DFT results

Calculations on KAuSe2O8 (P-1) with r²SCAN yield a median energy of the optical transitions of 7.767 eV.
Calculations on RhFe3Hf4 (P4/mmm, tetragonal) with HSE12s yield a density of states within about 0.2 eV of the Fermi level of 0.449 states/eV per atom and a largest spin moment on one atom of 2.963 μB.
Calculations on PtNiF6 (R-3, rhombohedral) with LDA yield a net moment of 0.2 μB/atom. Experimentally, it has a saturation moment per atom of 0.136 μB (LiSbF6 type, 4.2 K, magnetization vs 1/H).
With HSE, we obtain for In4PAsBiSb (Pm) a calculated band gap of 0.0 eV.
With rVV10, we obtain for C6HCl2N3O6 (C2) a shear modulus (Hill average) of 7.27 GPa, a Young's modulus (Hill average) of 18.95 GPa and a Poisson's ratio (Hill average) of 0.304.
Calculations on PtNi3Pd8 (P1, triclinic) (+1.6% uniaxial strain along [100]) with EAM (force field) yield an energy relative to the unstrained cell of 1.326 meV/atom and a uniaxial stress, positive in tension of 1.874 GPa.
With LDA, we obtain for C14H10B2Cl4O4 (P-1, triclinic) (remark: doubtful) a hole mass (harmonic mean over directions) of 3.493 m_e.
Calculations on Zn4Pt4RhIr3Zr4 (P-43m, cubic) with r²SCAN yield a density of states within about 0.4 eV of the Fermi level of 0.528 states/eV per atom.
Calculations on InCuCo4 (F-43m, cubic) with LDA (remark: doubtful) yield an energy of formation of 0.2 eV/atom.
With vdW-DF3-opt2, we obtain for Al2ZnTa (I4/mmm, tetragonal) a bulk modulus of 135 GPa.
Calculations on ordered Ta0.5Nb1.5PtSi2 (Cm, monoclinic) with HSE yield a density of states within about 0.2 eV of the Fermi level of 0.261 states/eV per atom.
With RPA@r2SCAN, we obtain for BiTe (F-43m, cubic) an energy of formation of 0.4 eV/atom. In the lab, BiTe (P-3m1) shows a formation enthalpy of -34 kJ/mol (298 K, EMF of concentration cells).
Calculations on Cd2ZnTi (P4/mmm, tetragonal) with GGA-PBEsol yield a lowest optical phonon at the zone centre (negative if imaginary) of 88.04 cm⁻¹.
With GGA-PBEsol, we obtain for PbSrH6 (R-3, rhombohedral) an elastic constant C33 of 123.1 GPa, an elastic constant C44 of 7.53 GPa, a Poisson's ratio (Hill average) of 0.242, a longitudinal speed of sound in a polycrystal of 3.041 km/s, a transverse speed of sound in a polycrystal of 1.775 km/s and an elastic Debye temperature of 260.7 K.
Calculations on ordered Ga0.25Al0.75As (R3m, rhombohedral) with HSEsol yield a calculated smallest direct gap of 2.024 eV. Experimentally, Ga0.25Al0.75As (alloy, F-43m) has a smallest direct gap of 2.42 eV (300 K, Schottky barrier photoresponse).
With SevenNet-0 (machine-learned potential), we obtain for ScCa2AsO6 (Fm-3m, cubic) a volume of 12 Å³/atom.